DFT results

We ran PBEsol on LuHgSn (F-43m) (at the lattice parameters of LuAuSn) and found that its theoretical VBM–CBM gap is 0.00 eV.
We ran HSE06@PBE on BC2N (Pmm2) (biaxial ε∥ = -1.5%, (100) plane) and found that its theoretical VBM–CBM gap is 2.89 eV. Experimentally, unstrained BC2N (phase not stated) has a band gap of 2.0 eV.
We ran PBEsol on ordered Sn0.5Ge0.5 (P6_3mc) (external pressure of 1.5 GPa) and found that its mean atomic volume is 27.7 Å3/atom.
When ordered Sc0.25Ga0.25Al0.5N (P4/mmm) is calculated with PET-OMat-S (machine-learned potential), the stiffness matrix element C44 is 203.5 GPa, the VRH Poisson's ratio is 0.206, the aggregate compressional wave velocity VP is 9.365 km/s, the polycrystalline shear wave velocity is 5.700 km/s and the Debye temperature derived from elastic moduli is 879.8 K.
We ran PBEsol on chalcopyrite zinc germanium phosphide (I-42d) and found that its lowest Γ-point phonon frequency excluding acoustic modes (imaginary reported as negative) is 92.66 cm⁻¹.
When wurtzite H4NF (biaxial ε∥ = -1%, (0001) plane) is calculated with r2SCAN, the static relative permittivity is 4.0.
We ran LDA on CuBiCl4 (C2/m) (remark: doubtful) and found that its orientationally averaged effective hole mass (harmonic average) is 1.498 m_0.
When Hf2TiS6 (C2/m) (biaxial ε∥ = +2%, (001) plane) is calculated with LDA, the effective mass of electrons is 0.81 m_0.
When ordered Sr2Hg0.5Cd0.5Ge (R-3m) is calculated with PET-MAD-S 1.6 (machine-learned potential), the formation enthalpy is -0.58 eV/atom.
When wurtzite zinc sulfide (P6_3mc) is calculated with PET-OMAD-S (machine-learned potential), the lowest Γ-point phonon frequency excluding acoustic modes (imaginary reported as negative) is 71.17 cm⁻¹.
We ran LDA on ordered Ga0.5Al0.5P (P-4m2) and found that its bulk modulus K is 91 GPa.
We ran PBEsol on PbSi3C4 (P3m1) and found that its formation enthalpy is 0.36 eV/atom.
We ran MACE-MPA-0 (machine-learned potential) on CdInAlO4 (R3m) (-1.5% uniaxial strain along [0001]) and found that its lowest Γ-point phonon frequency excluding acoustic modes (imaginary reported as negative) is 71.89 cm⁻¹.
When cubic perovskite lanthanum scandate is calculated with r2SCAN+rVV10 (remark: doubtful: it includes the strain energy of another functional's geometry), the structural energy difference relative to the P3m1 form is -42.40 meV per atom.
When ordered AlP0.5As0.25Sb0.25 (Cm) is calculated with PET-MAD-S 1.6 (machine-learned potential), the bulk modulus K is 67 GPa.
We ran PBE on ordered Ge0.75Si0.25O2 (C2) (remark: without LO-TO splitting) and found that its maximum zone-center phonon frequency (no LO-TO splitting) is 1028 cm⁻¹.
We ran PBE on La2YLuO6 (Pm) ([001] axis strained uniaxially by -3%) and found that its unit-cell parameter a is 6.147 Å, its unit-cell parameter b is 3.954 Å, its unit cell dimension c is 6.262 Å, its theoretical density is 6.974 g/cm3, its mean distance to the closest neighbouring atom is 2.253 Å and its smallest first-neighbour distance of lanthanum is 2.331 Å.
When arsenic monosulfide (AsS) (P6_3mc) is calculated with r2SCAN+D3(BJ), the theoretical density is 3.650 g/cm3, the mean distance to the closest neighbouring atom is 2.220 Å, the unit-cell parameter a is 4.684 Å, the unit cell dimension c is 5.123 Å and the minimum nearest-neighbour distance for As is 2.220 Å. Experiment gives AsS (realgar, P21/c) a density of 3.56 g/cm³ (298 K).
We ran PBEsol on NaIO2F2 (Cmcm) and found that its formation enthalpy is -1.53 eV/atom. Measurements on it find a formation enthalpy of -848.7 kJ/mol (298 K, solution calorimetry).
When ordered Ga0.25Al0.75N (Pm) is calculated with r2SCAN, the smallest first-neighbour distance of aluminum is 1.876 Å and the longest Al–X distance (X = first-shell neighbor) is 1.903 Å.
When a 2D sheet of cesium sulfide (Cs2S) is calculated with HSE06, the CBM depth below vacuum is 0.77 eV.
We ran PBE+D3(BJ) on VReS2Te2 (P-6m2) and found that its theoretical density is 8.197 g/cm3, its mean distance to the closest neighbouring atom is 2.536 Å, its unit-cell parameter a is 3.259 Å, its unit cell dimension c is 12.25 Å and its mean distance between the vanadium site and the 6 closest atoms is 2.363 Å.
When ordered In0.75Ga0.25As0.25Sb0.75 (Pmm2) (+5.4% shear, axes [100] and [010]) is calculated with PBE, the strain energy is 4.417 meV per atom and the tangential stress is 0.813 GPa.
We ran WC on Mn2AuZn (P4/mmm) (+2.25% uniaxial strain along [110], other dimensions held) (remark: not the ground state) and found that its theoretical VBM–CBM gap is 0.00 eV.
We ran PBEsol on wurtzite indium arsenide (P6_3mc) (biaxial ε∥ = -2%, (0001) plane) (remark: without LO-TO splitting) and found that its maximum zone-center phonon frequency (no LO-TO splitting) is 220 cm⁻¹. As measured, InAs (P63mc) has a highest zone-centre phonon of 217.2 cm⁻¹ (nanostructure, 78 K, Raman scattering).
When Ga4As3 (R-3m) is calculated with PET-OMat-S (machine-learned potential), the Voigt–Reuss–Hill shear modulus is 5.97 GPa, the Young's modulus E in the Hill approximation is 17.27 GPa, the stiffness matrix element C11 is 62.83 GPa, the stiffness matrix element C12 is 47.58 GPa, the stiffness matrix element C13 is 48.55 GPa and the stiffness matrix element C33 is 62.29 GPa.
We ran PBEsol on zircon-type scandium phosphate ([110] axis strained uniaxially by -1.5%) (remark: without LO-TO splitting) and found that its maximum zone-center phonon frequency (no LO-TO splitting) is 1057 cm⁻¹.
When scandium nitride (ScN) (P6_3mc) (at the lattice parameters of InN) is calculated with PET-OMAD-S+D3(BJ) (machine-learned potential) (remark: without LO-TO splitting), the maximum zone-center phonon frequency (no LO-TO splitting) is 517 cm⁻¹. When ScN (Fm-3m) is measured, the highest zone-centre phonon is 340.7 cm⁻¹ (film, spectroscopic ellipsometry).
We ran r2SCAN+rVV10 on Sc3SbSe3Te3 (Pm) and found that its mean atomic volume is 28.0 Å3/atom.
We ran PBEsol on ThPd2Si2 (I4/mmm) (biaxial ε∥ = +2.4%, (001) plane) and found that its mean atomic volume is 17.8 Å3/atom.
When ordered In0.5Al0.5P (Pmn2_1) is calculated with PBEsol, the theoretical lowest direct bandgap is 1.457 eV. In the lab, In0.5Al0.5P (alloy, F-43m) shows a smallest direct gap of 2.61 eV (film, 6e+17 carriers per cm³, p-type cladding layer in laser structure, photoreflectance).
We ran MACE-MPA-0 (machine-learned potential) on Ti2NbTa2C5 (R3m) ([0001] axis strained uniaxially by -1%) and found that its strain energy is 1.562 meV per atom and its uniaxial tensile stress (negative in compression) is -4.622 GPa.